formula, space group, theory, calculated Eg [eV], measured
C12A7 (Ca12Al14O33), I-4, HSE06, 3.17, "Ca12Al14O33 (C12A7 cage structure, I-43d): optical gap 5.0 eV (approximate value)"
NaSi13C12H9, P1, HSE06, 3.40, -
ordered GeSe0.75S0.25, Pmn2_1, HSE06, 1.07, "GeSe0.75S0.25 (alloy, Pnma): band gap 1.27 eV (nanostructure, diffuse reflectance)"
V8NbSn2GdO28, P-1, HSE06, 3.86, -